| crystal | space group | case | method | remark | result | lab value |
|---|---|---|---|---|---|---|
| In₂TeSe | #160 | nanosheet, 2 layers | HSE06@PBE | - | calculated VBM–CBM gap 1.34 eV | - |
| SrCaSi | #62 | - | GGA-PBEsol | - | volume 29.3 A^3/atom | volume 30.63 Å³/atom (diffraction) |
| AgNiIn | I4mm | (100) surface, 9.4 Å film | PET-OMat-S (machine-learned potential) | - | surface energy per unit area 0.84 J/m² | - |
| Cs₂Pb₂Br₅Cl | #139 | - | r2SCAN+D3(BJ) | doubtful: it includes the strain energy of another functional's geometry | formation enthalpy -1.68 eV/atom | - |
| TiTa2Al9 | C2/m | - | DFT-LDA | - | volume 15.3 A^3/atom | - |
| Sn₃GeTe₂Se₂ | #8 | - | r2SCAN meta-GGA | doubtful: it includes the strain energy of another functional's geometry | alloy formation enthalpy from the R3m parent compounds Sn₃GeTe₄ and Sn₃GeSe₄ 13.37 meV/atom | - |
| InGaSSe | #160 | nanosheet, 2 layers | PBE0@PBE | - | calculated smallest valence-to-conduction band gap at the same k-point 2.612 eV | - |
| W₂Mo₃ (100) | #12 | 19.4 Å film | GGA-PBE | - | average nearest-neighbor distance 2.668 Å; z_max − z_min of the slab's atomic positions 17.75 Å; minimum distance between any two atoms 2.526 Å | - |
| AlB₅N₃P₃ | #8 | neutral point defect N_P (site 2 of 3), 36-atom cell, from the pure elements | PBEsol+D3 | doubtful: it includes the strain energy of another functional's geometry | formation energy E_f -1.72 eV | - |
| PtSeTe (101̄0) | #164 | 13.6 Å film | r2SCAN meta-GGA | - | density of states within about 0.2 eV of the Fermi energy 0.322 states/eV per atom | - |
| CoNiGeSi (010) | #31 | 16.0 Å film | GGA-PBEsol | - | density of states within about 0.2 eV of the Fermi energy 0.674 states/eV per atom | - |
| orthorhombic zinc silicon nitride (100) | #33 | 13.1 Å film | GGA-PBE | - | ionization potential 5.46 eV | - |
| InGaAl₂N₄ (100) | #82 | 11.5 Å film | GGA-PBE | - | ionization potential 4.75 eV | - |
| CuC2N2S2 | P-1 | neutral Cu vacancy, 28-atom cell | PBE+D3(BJ) | - | largest host-atom relaxation distance 0.342 Å | - |
| Zn₃CdSe₄ | #215 | - | HSE06 hybrid DFT | - | calculated VBM–CBM gap 1.97 eV | Zn3CdSe4 (alloy, F-43m): band gap 2.46 eV (film, 15 K, photoluminescence) |
| Zr₃Si₃N₈ | #146 | neutral point defect V_N (next to 3 Si), 28-atom cell | r2SCAN meta-GGA | - | mean outward NN displacement Δr around the defect 0.056 Å; largest host-atom relaxation distance 0.159 Å | - |
| magnesium orthostannate (Mg₂SnO₄) | #55 | - | SevenNet-l3i5 (machine-learned potential) | - | volume 11.5 A^3/atom | - |
| Sc₄InN₅ | #87 | point defect Mn_Sc, 1 in 12 | WC | doubtful: it includes the strain energy of another functional's geometry | substitution energy E_sub 4.34 eV | - |
| VPt3 | Pm-3m | (111) surface, 6.8 Å film | MEAM (force field) | - | surface energy per unit area 2.09 J/m² | - |
| scandium aluminate (ScAlO₃) | #161 | (112̄0) surface, 10.1 Å film | GGA-PBEsol | - | ionization potential 6.68 eV | - |
| TaMnB₄ | #160 | neutral point defect V_Mn, under +1% of biaxial strain in the (0001) plane, 24-atom cell | GGA-PBEsol | - | mean outward NN displacement Δr around the defect -0.033 Å; largest host-atom relaxation distance 0.075 Å | - |
| Sr2AuC | Cmcm | (001) surface, 10.0 Å film | GGA-PBE | - | surface energy per unit area 0.63 J/m² | - |
| Fe2CoMn | P4/mmm | (110) surface, 5.9 Å film | GGA-PBE | - | density of states at the Fermi level 1.175 states/eV per atom; electron spin polarization in an energy window around E_F 11.34 %; highest spin magnetic moment among all atomic sites 3.033 Bohr magnetons | - |
| Ruddlesden-Popper barium orthoplumbate (001) | - | 20.1 Å film | r2SCAN meta-GGA | - | ionization potential 4.16 eV | - |
| titanium dioxide (TiO₂) | #152 | - | GGA-PBEsol | doubtful | average nearest-neighbor distance 1.808 Å | - |
| AlNbO4 | Cmmm | - | DFT-LDA | - | lattice parameter along the a axis 6.340 Å; unit-cell parameter b 6.451 Å; c-axis lattice parameter 2.959 Å | - |
| Sn₂Ge₃CSi₄ | #8 | - | MS2 | - | calculated VBM–CBM gap 0.00 eV | - |
| Ti₃Ta₃Al₂C₄ | #156 | neutral point defect Cᵢ, 48-atom cell, from the pure elements | MACE-MPA-0 (machine-learned potential) | - | formation energy E_f 0.75 eV | - |
| NaLiNb₂O₆ | #146 | neutral point defect Nb_Na, 40-atom cell, from the pure elements | r2SCAN+D3(BJ) | - | formation energy E_f 2.38 eV | - |
| hafnium silicate (HfSiO₄) | #216 | (110) surface, 5.8 Å film | GGA-PBEsol | doubtful: it includes the strain energy of another functional's geometry | surface energy per unit area 0.52 J/m² | - |
| hexagonal cesium magnesium chloride | - | - | HSE06 hybrid DFT | - | calculated largest spacing between adjacent energy levels near the Fermi level 6.607 eV; calculated HOMO-LUMO energy gap ΔE_HL 6.607 eV | band gap 8.5 eV |
| RuVO3 | R3c | - | PET-OMat-S (machine-learned potential) | - | single-crystal elastic constant C11 -572.4 GPa; single-crystal elastic constant C12 898.4 GPa; single-crystal elastic constant C13 185.3 GPa; single-crystal elastic constant C33 257.9 GPa; single-crystal elastic constant C44 105.5 GPa; largest normal-mode wavenumber at the simulation cell's Brillouin-zone center 563.5 cm-1 | - |